Simulation summary

Within r2SCAN+rVV10, orthorhombic GeBrF (Pnma, No. 62) is found to have an average volume per atom of 22.4 A^3/atom. hexagonal Pt3Pd3Ti2 (P6_3/mmc, No. 194) was studied in DFT-PBEsol, where its average volume per atom equals 14.6 A^3/atom. hexagonal Zr2NS (P6_3/mmc, No. 194) was studied in DFT-r2SCAN, where its average volume per atom equals 15.0 A^3/atom. cubic sodium metatantalate (Pm-3m, No. 221) was studied in DFT-r2SCAN, where its average volume per atom equals 12.3 A^3/atom. In the lab, it shows a volume of 12.15 Å³/atom (diffraction).